Calculated properties

cubic Ag<sub>4</sub>AlY (F-43m, cubic)
functional: r2SCAN
remark: doubtful: the average over energy may be far from the value at the Fermi level itself, and can even change the other way
density of states within about 0.2 eV of the Fermi level: 0.185 states/eV per atom

orthorhombic BeS<sub>2</sub>Zn (Pmc2<sub>1</sub>, orthorhombic)
functional: PET-MAD-S 1.6 (machine-learned potential)
bulk modulus: 84 GPa

rhombohedral CaO<sub>3</sub>Pd (R-3, rhombohedral)
functional: PBEsol
shear modulus (Hill average): 48.85 GPa
Young's modulus (Hill average): 131.5 GPa
elastic constant C11: 214.2 GPa
elastic constant C12: 138.7 GPa
elastic constant C13: 102.8 GPa

cubic CHf<sub>3</sub>N<sub>3</sub>Zr (Pm-3m, cubic), +0.8% (110) biaxial strain
functional: rMS-RPBEl
theoretical band gap: 0.00 eV

cubic TiS2 (Fd-3m)
functional: PBEsol+DMFT
largest lasting moment of a d shell in the paramagnet: 0.000 μB
largest instantaneous moment of a d shell: 1.435 μB

monoclinic CdCuS<sub>3</sub>Sc (Cm, monoclinic)
functional: mBJ
theoretical smallest direct gap: 1.716 eV

monoclinic AsS<sub>3</sub>Zn (C2/m, monoclinic), +1.5% (001) biaxial strain
functional: PET-MAD-S 1.6+D3(BJ) (machine-learned potential)
remark: without LO-TO splitting
highest zone-center phonon: 414 cm⁻¹

orthorhombic La<sub>3</sub>S<sub>4</sub>Sc (Cmmm, orthorhombic)
functional: PET-OMAD-S (machine-learned potential)
formation energy: -2.01 eV per atom

monoclinic Mg<sub>4</sub>Se<sub>3</sub>Te (Cm, monoclinic), -1% [010] uniaxial strain
functional: PBEsol
theoretical band gap: 1.87 eV

rhombohedral Si<sub>3</sub>Sn (R3m, rhombohedral), -1.6% (0001) biaxial strain
functional: PBEsol
energy relative to the unstrained cell: 6.463 meV/atom
mean in-plane stress, positive in tension: -2.635 GPa

tetragonal AlCuPt<sub>2</sub> (P4/mmm, tetragonal)
functional: OFR2
density of states within about 0.4 eV of the Fermi level: 0.214 states/eV per atom

monoclinic yttrium orthoniobate (P2/c, monoclinic)
functional: PBEsol
bulk modulus: 161 GPa

trigonal HfPdTe<sub>4</sub> (P-3m1, trigonal)
functional: WC
theoretical band gap: 0.00 eV

tetragonal AuGaScTi (P4mm, tetragonal)
functional: vdW-DF
volume: 18.6 Å³ per atom

FeSi-type ruthenium monosilicide, -2% (111) biaxial strain
functional: GAM
energy relative to the unstrained cell: 18.60 meV/atom
mean in-plane stress, positive in tension: -11.69 GPa

MgSiO3 (R3c), at 6 GPa
functional: r2SCAN
volume: 8.2 Å³ per atom
lab value: MgSiO3 (Pbca) at ambient pressure: volume 10.39 Å³/atom (diffraction)

tetragonal Ga<sub>4</sub>LuTi<sub>2</sub> (I4/mmm, tetragonal), +3.6% [001] uniaxial strain
functional: LDA
density of states within about 0.2 eV of the Fermi level: 0.884 states/eV per atom

GaAl4As3Bi2 (R3m)
functional: PBEsol
remark: doubtful
lattice thermal conductivity along the c axis at 300 K: 5.628 W/(m K)

K2H2Se (C2/c)
functional: HSE06
formation energy: -0.71 eV per atom

tetragonal FeMgO<sub>2</sub> (P4/mmm, tetragonal)
functional: PBEsol
remark: without LO-TO splitting
highest zone-center phonon: 450 cm⁻¹

tetragonal AuNb<sub>7</sub> (P4/mmm, tetragonal), at 8 gigapascals
functional: HSE06
density of states within about 0.2 eV of the Fermi level: 0.608 states/eV per atom

δ-hafnium(III) nitride
functional: HSE03
density of states within about 0.4 eV of the Fermi level: 0.269 states/eV per atom
highest zone-centre vibration of the computed cell: 516.5 cm⁻¹

triclinic AlIn<sub>2</sub>LuSSe<sub>5</sub> (P1, triclinic)
functional: PBEsol
electron effective mass: 0.12 electron masses

TiTa2Nb3N6 (P3m1)
functional: OFR2
formation energy: -1.45 eV per atom